Simulation summary

Calculations on AgRbTe (P6$_{3}$/mmc) (fixed CsAgTe cell) with r2SCAN yield a calculated minimum direct energy gap of 0.691 eV.

Calculations on Sr2TlInBr6 (R3) with PBEsol yield an incompressibility of 19 GPa.

With LDA, we obtain for MoPt2 (Immm) (-1.5% uniaxial strain along [100]) (remark: without LO-TO splitting) an ω$_{max}$(Γ) of 197 cm^-1.

Calculations on CuAu-ordered AlCuSe$_{2}$ (uniaxially strained by +0.8% along [110]) with rVV10 yield an atomic volume of 22 Å³ per atom. When unstrained AlCuSe2 (I-42d) is measured, the volume is 21.54 Å³/atom (diffraction).

Calculations on RbCl$_{2}$ (C2/m) (fixed CsCl$_{2}$ cell) with HISS yield a lowest zone-center optical phonon frequency (negative if imaginary) of 28.14 cm^-1.

Calculations on La$_{4}$N$_{2}$S$_{3}$ (C2/c) with PBEsol yield an atomic volume of 23 Å³ per atom.

With r2SCAN, we obtain for PtRh$_{2}$Mo$_{3}$ (P4/mmm) (fixed V$_{3}$Rh$_{2}$Pt cell) (remark: doubtful) a Drude plasma frequency for light polarized along c of 4.800 eV.

Calculations on FeMnB$_{2}$ (Amm2) (+4.5% (001) biaxial strain) with PBEsol+SOC yield an electronic density of states near the Fermi level (within about 0.2 eV) of 0.626 states/eV per atom, a max. atomic spin moment m$_{s}$ of 2.098 μ_B and a max. abs. orbital moment on a single atom of 0.034 μ_B.

Calculations on SnPbZnMgS$_{4}$ (P2/m) (uniaxially strained by +1.2% along [010]) with r2SCAN (remark: without LO-TO splitting) yield an ω$_{max}$(Γ) of 267 cm^-1.

Calculations on NiPt$_{2}$CoSi$_{2}$ (R3m) with HSE06 yield a C33 of 214.6 GPa, a C44 of 104.6 GPa, a ν$_{VRH}$ of 0.341, a polycrystalline longitudinal sound velocity of 5.162 km s⁻¹, a polycrystalline transverse sound velocity of 2.535 km s⁻¹ and a Debye temperature Θ$_{D}$ from the average sound velocity of 356.7 K.

With r2SCAN, we obtain for Cd2Zn2S3Se (Pm) (on the lattice of Mg2Zn2S3Se) a static dielectric constant κ of 8.

With PBEsol+DMFT, we obtain for CoFe$_{2}$B$_{2}$ (P2/m) a largest lasting magnetic moment of any d shell in the paramagnetic regime of 1.124 μ_B, a max. d-shell μ$_{inst}$ of 2.005 μ_B and a quasiparticle mass enhancement of 3.204.

With WC, we obtain for Pt4GaSn (P4/mmm) a calculated band gap of 0.0 eV.

With DD-RSH-CAM, we obtain for Al$_{3}$Ga$_{2}$InAs$_{6}$ (P3m1) (fixed InGa$_{2}$Al$_{3}$P$_{6}$ cell) a calculated band gap of 1.6 eV.

Calculations on rutile SnO2 (P42/mnm) (+3.6% biaxial strain in the (110) plane) with PBEsol+D3 yield an energy relative to the unstrained structure of 45.81 meV per atom and an average in-plane normal stress (+ tensile, − compressive) of 15.68 GPa.

With HSE06+D3, we obtain for In$_{2}$SSe$_{2}$ (R-3m) a lowest zone-center optical phonon frequency (negative if imaginary) of -129.8 cm^-1.

Calculations on GaBa$_{2}$SbO$_{6}$ (Fm-3m) with B3PW91 yield a calculated minimum direct energy gap of 2.264 eV.

Calculations on Li2CdSnBr6 (R3) (-1.5% biaxial strain in the (10-10) plane) with M06-SX yield a calculated minimum direct energy gap of 3.788 eV.

With r2SCAN, we obtain for RuSi (Pnma) an atomic volume of 13 Å³ per atom.

Calculations on alpha-PbO2 (Pbcn) (-0.5% uniaxial strain along [100]) with PBEsol yield a lowest zone-center optical phonon frequency (negative if imaginary) of 78.02 cm^-1.

Calculations on Ga$_{3}$InP$_{2}$As$_{2}$ (P3m1) with PET-OMat-S (machine-learned potential) yield an atomic volume of 24 Å³ per atom.

Calculations on CuInSb (P3m1) with r2SCAN yield a crystallographic density D$_{x}$ of 7.343 g/cm^3, a mean nearest-neighbour (NN) spacing of 2.662 angstrom, an a-axis lattice constant of 4.214 angstrom, a lattice parameter c of 4.414 angstrom and an average Cu-site bond length (6 nearest neighbors) of 2.692 angstrom.

With SevenNet-0 (machine-learned potential), we obtain for TiTaV2Ge2 (P4mm) an incompressibility of 159 GPa.

Calculations on KNa4CuO2Se (P4/mmm) with PBEsol+U yield a relative permittivity ε$_{r}$ (electronic contribution, averaged over directions) of 3.579, a directionally averaged long-wavelength refractive index of 1.892 and a double refraction (n$_{e}$ − n$_{o}$) of 0.025.